* orthorhombic CN₆O (Pnma, #62), at 2 GPa: r²SCANh calculated Eg^dir 4.508 eV, median energy of optical transitions 7.547 eV
* hexagonal Li₂Ba₂SbBi (P6̄m2, #187): LDA directionally averaged hole effective mass (harmonic mean) 0.173 m_0
* rhombohedral SnInNi₃S₂ (R3̄m, #166), under biaxial strain of +1.5% in the (0001) plane: r²SCAN average volume per atom 16.3 Å³ per atom
* triclinic Sr₂Se₃ (P1̄, #2): r²SCANh calculated Eg^dir 1.931 eV
* tetragonal Hg₃CdTe₄ (I4̄2m, #121): vdW-DF3-opt1 average volume per atom 35.2 Å³ per atom
* Pt2ZnGe2 (P-3m1), at 6 GPa: r²SCAN electronic DOS in a window of about ±0.2 eV centered on the Fermi energy 0.375 states/eV per atom
* Sc4Sb2PTe (P4/mmm): HSE06 frequency of the lowest Γ-point optical mode (negative values denote imaginary frequencies) 51.84 cm-1
* orthorhombic Pd₅Co (Amm2, #38): HSE03 net magnetic moment μ 0.64 μB per atom
* Po3Sb2 (R-3m): LDA average volume per atom 33.4 Å³ per atom
* rhombohedral BiScS₃ (R3c, #161), under biaxial strain of +1% in the (0001) plane: HSE06 average volume per atom 24.2 Å³ per atom
* monoclinic C₆FI₂N₃O₆ (C2, #5): HLE17 calculated band gap 2.10 eV
* triclinic BiBaSe₃ (P1̄, #2): PBEsol average volume per atom 31.3 Å³ per atom; vs experiment: BiBaSe3 (P212121): volume = 30.14 Å³/atom (diffraction)
* tetragonal GaCoRuTa (P4̄2m, #111): HSE06 (remark: doubtful: it includes the strain energy of another functional's geometry) E − E(F4̄3m ordering) -20.54 meV atom⁻¹
* orthorhombic Cu₃Ag₃Co₂ (Amm2, #38): PBEsol average volume per atom 13.2 Å³ per atom
* tetragonal Ni₂LaGe₂ (I4/mmm, #139): r²SCAN+SOC electronic DOS in a window of about ±0.4 eV centered on the Fermi energy 0.794 states/eV per atom
* tetragonal Hg₃Cd₂Se₅ (I4̄m2, #119): r²SCAN0 calculated Eg^dir 1.136 eV
* rhombohedral TiPbH₄ (R3̄m, #166): optB88-vdW electronic DOS in a window of about ±0.2 eV centered on the Fermi energy 0.354 states/eV per atom
* SbPbF7 (P-1), at 4 GPa: HSE06+BSE BSE refractive index at 589 nm 1.818
* monoclinic TaLuSe₄ (P2/c, #13): PBEsol calculated Eg^dir 0.490 eV
* trigonal Cd₂PbSeTe₂ (P3m1, #156), at 2 GPa: LDA (remark: doubtful: the result may owe much to the strain of another method's geometry) conduction-band effective mass 0.17 m_0
* Y4PdAu2Zn (R-3m): PBEsol frequency of the lowest Γ-point optical mode (negative values denote imaginary frequencies) 40.23 cm-1
* L12 lanthanum tristannide (Pm3̄m, #221): r²SCAN frequency of the lowest Γ-point optical mode (negative values denote imaginary frequencies) 39.76 cm-1
* monoclinic AgScCa₂S₄ (P2/m, #10), +2.4% strain applied along the [100] axis: r²SCAN average volume per atom 21.3 Å³ per atom
* monoclinic SbAlCl₆ (C2/m, #12), under biaxial strain of +0.5% in the (010) plane: HSE06+D3 unit-cell parameter a 14.70 Å, lattice constant b 11.52 Å, unit cell dimension c 6.528 Å, crystallographic density Dx 2.319 g/cc, avg. NN distance rNN 2.206 Å, shortest Sb nearest-neighbour distance 2.317 Å